First-principles data

compound; symmetry; system; theory; computed band gap [eV]; measured
tetragonal MgHgZn₂Te₄; P4̄m2; -; SCAN; 0.94; -
trigonal LaScO₃; P3m1; -; rSCAN; 3.88; LaScO3 (Pnma): band gap 6.0 eV (onset of optical conductivity)
hexagonal MgCd₂S₃; P6₃mc; -1% equibiaxial strain in (101̄0); LAK; 2.49; -
rhombohedral Mg₃ZnTe₄; R3̄m; -; DFT-PBE; 0.00; -
orthorhombic ZnInAlO₄; Imma; [010] axis strained uniaxially by -4.5%; HSE03; 3.76; -
tetragonal Ta₂In₃; P4/m; -; DFT-PBEsol; 0.00; -
tetragonal MgZrO₃; I4/mcm; -; optB86b-vdW; 2.11; -
trigonal SnSi₇C₈; P3m1; -; DFT-PBE; 0.85; -
WMoTe₄; -; atomically thin sheet; HSE06@PBE; 1.51; -
orthorhombic Au₃Ag₂In₂Sn₂; Imm2; -; DFT (LDA); 0.00; -
L12 Ni3Mn; Pm-3m; -0.5% biaxial strain in the (111) plane; DFT-PBEsol; 0.00; unstrained Ni3Mn (ordered fcc, Pm-3m): band gap 0 eV (metallic, no gap)
rhombohedral Cu₃Ag₃Sn₂; R3m; -; RPBE; 0.00; -
rhombohedral MgZn₄O₅; R3m; biaxially strained by +3% in the (0001) plane, cell otherwise fixed; DFT-PBE; 0.85; Zn0.8Mg0.2O (alloy, wurtzite, P63mc): optical gap 3.75 eV (film, 300 K, nominal composition, Mg fraction 0.1725 by EDX, Tauc plot of absorption)
tetragonal InBAs₂; P4̄m2; -; PBEsol+D3(BJ); 0.00; -
rhombohedral HgCdSTe; R3m; +0.75% equibiaxial strain in (101̄0); DFT-PBEsol; 0.00; -
orthorhombic Cu₆AlGa; Pmm2; -; r2SCAN+D3(BJ); 0.00; -
alpha-MgCl₂; R3̄m; -; PBE+D3(BJ); 5.58; band gap 9.2 eV
monoclinic InGaAl₂N₄; Cm; -1% equibiaxial strain in (001); DFT-r2SCAN; 2.23; -
trigonal NaLiV₂O₄; P3̄m1; in the NaLiNb₂O₄ lattice; DFT-HSE06; 0.67; -
KTaO3; Pm-3m; +1.5% uniaxial strain along [110]; HSE06@PBE; 3.89; KTaO3 (Pm-3m): band gap 3.5 eV (n-type)
hexagonal In₂SeS; P6̄m2; -; PBE+D3(BJ); 0.50; -
trigonal SnSi₅C₆; P3m1; -; DFT-PBEsol; 0.81; -
rhombohedral PtAgCu₂; R3m; in the NiAgCu₂ lattice; DFT-PBEsol; 0.00; -
orthorhombic GeSiO₄; Cmmm; -; WC; 2.63; -
2H-WSe₂; P6₃/mmc; -; optB88-vdW; 1.03; band gap 1.2 eV (2H, bulk, indirect)
MoSe₂; -; atomically thin sheet, isotropic in-plane strain of -1.5%; DFT-HSE06; 2.08; -
orthorhombic In₃Sb₂As; C222; -; r2SCAN+D4; 0.00; -
Hg2SSe; P63mc; -; PBEsol0; 0.00; -
Hf3SnO8; I-42m; -; GLLB-SC; 6.39; -
trigonal Na₂Li₂TeSe₃; P3m1; under 0.5 GPa pressure; PBEsol+D3; 0.00; -
hexagonal Ru₂Si; P6₃/mmc; in the Ni₂Si lattice; DFT-PBE; 0.00; -
HfRhGe; P-62m; at 4 GPa; DFT-PBEsol; 0.00; -